Calculated properties

In₇P₅As₂ (I4̄m2, no. 119), (100) in-plane biaxial strain of +3% by GGA-PBEsol -> calculated band gap 0.00 eV
ordered TiP₀.₅Sb₀.₅ (P6₃/mmc, no. 194), [112̄0] axis strained uniaxially by +2% by LAK -> volume 18.7 Å³/atom
ordered Hg₀.₂Zn₀.₈Te (R3m, no. 160), [0001] axis strained by +2%, remaining dimensions unchanged by r²SCAN -> mean electron effective mass 0.08 m_e
ScHfZr₆ (P6̄m2, no. 187) by r²SCAN -> formation energy -0.02 eV/atom
MgInSnAs (P4mm, no. 99) by WC (remark: doubtful) -> mean Fermi velocity 7.215 10⁵ m/s
Hf2ZrTiO8 (Pm) by HSE -> calculated band gap 5.07 eV
RePd₅Ge (P4/mmm, no. 123) by GGA-PBEsol -> formation energy -0.05 eV/atom
Ta₂Mo₅Co (Pmmm, no. 47) by HISS -> net magnetic moment 0.22 μB/atom
Pb₃Hg₂Te₅ (R3̄m, no. 166) by AM05 -> calculated band gap 0.00 eV
V2WFe (Fm-3m) by MACE-MPA-0 (machine-learned potential) -> shear modulus (Hill average) 85.58 GPa, Young's modulus (Hill average) 232.0 GPa, elastic constant C11 391.4 GPa, elastic constant C12 205.8 GPa, elastic constant C44 81.09 GPa, Poisson's ratio (Hill average) 0.355
Rb2GeH5F (I4mm), on the lattice of Rb2SiH5F by HSE -> elastic constant C33 26.11 GPa, elastic constant C44 9.17 GPa, Poisson's ratio (Hill average) 0.296, longitudinal speed of sound in a polycrystal 3.119 km/s, transverse speed of sound in a polycrystal 1.678 km/s, elastic Debye temperature 223.4 K
Ni₅Cu₂ (Immm, no. 71) by HSE -> calculated band gap 0.00 eV
CuAlSnSe₄ (Imma, no. 74) by LDA (remark: doubtful: the gap is so narrow that the bands may be crossed or inverted) -> calculated band gap 0.04 eV; vs experiment: CuAlSnSe4 (tetragonal): band gap 1.9 eV
RbIn2TiCl6 (R3) by HSE -> largest spin moment on one atom 0.937 μB
FePdNi (Amm2, no. 38) by SevenNet-l3i5 (machine-learned potential) -> bulk modulus 171 GPa
CSe₂ (Cmce, no. 64), at p = 4 GPa by HSE06+D3(BJ) -> calculated smallest direct gap 1.994 eV
CoNi (P4/nmm, no. 129) by RPA@PBEsol (remark: doubtful: it includes the strain energy of another functional's geometry) -> formation energy -0.03 eV/atom
GdCdGa (P63/mmc) by SevenNet-l3i5 (machine-learned potential) -> shear modulus (Hill average) 27.55 GPa, Young's modulus (Hill average) 71.97 GPa, elastic constant C11 122.5 GPa, elastic constant C12 59.81 GPa, elastic constant C13 43.84 GPa, elastic constant C33 61.61 GPa
SnH₃BCl₅NSi (P2₁/m, no. 11) by r²SCAN+D3(BJ) -> density 2.293 g/cm³, mean distance to the nearest neighbour 1.745 Å, lattice constant a 7.720 Å, lattice constant b 7.000 Å, lattice constant c 9.434 Å, β of the conventional cell 91.66 °
CoAgCu₂ (P2/m, no. 10) by GGA-PBEsol -> mean distance from the Co site to its 12 nearest neighbours 2.611 Å
ordered CdS₀.₂₅Te₀.₇₅ (P4̄3m, no. 215) by HSE -> calculated band gap 1.41 eV
C₆H₂B₂Cl₂O₄ (P1̄, no. 2), at p = 2 GPa by HSE06+D3(BJ) -> calculated smallest direct gap 4.456 eV
Li₄NiN₂ (Immm, no. 71) by GGA-PBEsol (remark: not the ground state) -> lowest optical phonon at the zone centre (negative if imaginary) 172.0 cm⁻¹
Ga2AlN3 (C222) by MS2 -> calculated band gap 2.67 eV; vs experiment: Ga2AlN3 (alloy, P63mc): band gap 4.09 eV (film, photoluminescence peak)